In the lab, Sr3Cu2Fe2O5Se2 (I4/mmm) shows an ordered moment of 3.6 μB (for Fe, 2 K, neutron powder diffraction). According to HSE06 hybrid DFT, Sr3Cu2Fe2O5Se2 [I4/mmm] has a largest atomic spin magnetic moment of 4.201 Bohr magnetons. At the HSE06 hybrid DFT level, MoAlF6 [Fm-3m] shows a largest atomic spin magnetic moment of 2.627 Bohr magnetons. At the HSE06 hybrid DFT level, La6IrO12 [R-3] (+3% biaxial strain in (0001), no Poisson relaxation) shows a largest atomic spin magnetic moment of 1.751 Bohr magnetons and a median optical transition energy E_med of 8.144 eV. According to HSE06 hybrid DFT, BaFeS2O8 [P-3m1] (-0.75% [0001] uniaxial strain) has a largest atomic spin magnetic moment of 3.648 Bohr magnetons, an elastic strain energy of 0.150 meV per atom and a uniaxial stress (tension positive) of -0.440 GPa. At the r2SCAN meta-GGA level, RbMnBiCl6 [P312] shows a largest atomic spin magnetic moment of 4.533 Bohr magnetons. According to LDA+SOC, Zr2FeZn3 [P63/mmc] (remark: doubtful) has a largest atomic spin magnetic moment of 1.013 Bohr magnetons. According to r2SCAN meta-GGA, CuZnS2O8 [C2/m] has a largest atomic spin magnetic moment of 0.744 Bohr magnetons. At the HSE06 hybrid DFT level, Mg4MnCd3S4Te4 [Cm] (+4.5% uniaxial strain along [010], other dimensions held) shows a largest atomic spin magnetic moment of 4.527 Bohr magnetons. At the HSE06 hybrid DFT level, SrNiSb2O6 [R3] (lattice parameters set to SrPdSb2O6 values) shows a largest atomic spin magnetic moment of 1.729 Bohr magnetons. At the LMBJ level, Cu2MnSiSSe3 [Cm] shows a largest atomic spin magnetic moment of 4.226 Bohr magnetons. According to DFT (PBEsol), Ti2Ag2CoCuAl2 [P-4m2] (remark: doubtful) has a largest atomic spin magnetic moment of 0.387 Bohr magnetons. At the DFT-LDA level, Ca2OsBiO6 [R-3] (biaxial ε_∥ = -2%, (0001) plane) shows a largest atomic spin magnetic moment of 1.721 Bohr magnetons. According to DFT (PBEsol), FrKMnF5 [Pmmm] (+1.8% shear strain between [001] and [100]) has a largest atomic spin magnetic moment of 3.279 Bohr magnetons, an elastic strain energy of 0.272 meV per atom and a shear stress τ of 0.246 GPa. At the r2SCAN meta-GGA level, Li2NiPbO4 [P2/m] shows a largest atomic spin magnetic moment of 1.667 Bohr magnetons. At the DSH level, BaMn2F6 [P-31m] shows a largest atomic spin magnetic moment of 4.718 Bohr magnetons. According to HSE06 hybrid DFT, copper(II) hexafluorotitanate [Immm] (lattice parameters set to CuZrF6 values) has a largest atomic spin magnetic moment of 0.906 Bohr magnetons. In the lab, unstrained V5S8 (C2/m) shows an ordered moment of 1.5 μB (for V, neutron diffraction). According to r2SCAN meta-GGA, pentavanadium octasulfide [C2/m] (biaxial ε_∥ = +0.5%, (100) plane) has a largest atomic spin magnetic moment of 1.962 Bohr magnetons, an elastic strain energy of 0.407 meV per atom and a mean in-plane stress σ_∥ (positive = tensile) of 0.840 GPa. At the r2SCAN meta-GGA level, SrCaNi4F12 [C2/m] shows a largest atomic spin magnetic moment of 1.756 Bohr magnetons. In experiments on Sr2Ag2CoO2Se2 (I4/mmm), the ordered moment is 3.7 μB (for Co, 5 K, powder neutron diffraction). According to HSE06 hybrid DFT, Sr2Ag2CoO2Se2 [I4/mmm] has a largest atomic spin magnetic moment of 2.666 Bohr magnetons. According to HSE06 hybrid DFT, RaVF6 [R-3m] has a largest atomic spin magnetic moment of 0.955 Bohr magnetons. At the HSEsol level, Ba3NiO4 [R-3c] shows a largest atomic spin magnetic moment of 1.473 Bohr magnetons. According to LAK, Lu3FeO6 [Cmc21] has a largest atomic spin magnetic moment of 3.974 Bohr magnetons. In the lab, unstrained RbVBr3 (P63/mmc) shows an ordered moment of 1.53 μB (for V, neutron diffraction). According to DFT-LDA, RbVBr3 [P63/mmc] (+0.75% uniaxial strain along [1-100]) has a largest atomic spin magnetic moment of 3.104 Bohr magnetons. At the HSE06 hybrid DFT level, YbFe2O4 [R-3m] (remark: 4f moments left out) shows a largest atomic spin magnetic moment of 4.129 Bohr magnetons.